Computed values

Crystal & Space group & Functional & Remark & Result & expt. \\
\hline
Al3GaSiO8 & Cm & LDA & doubtful: it includes the strain energy of another functional's geometry & mixing energy relative to Al$_{4}$SiO$_{8}$ and Ga$_{4}$SiO$_{8}$ in the C2/m structure 12.91 meV/atom & - \\
InLiS$_{2}$ & R3m, No. 160 & PET-OMat-S (machine-learned potential) & without LO-TO splitting & highest Γ-point phonon frequency 389 1/cm & InLiS2 (Pna21): highest zone-centre phonon 400 cm⁻¹ (at room temperature, by infrared reflectivity, on a single crystal) \\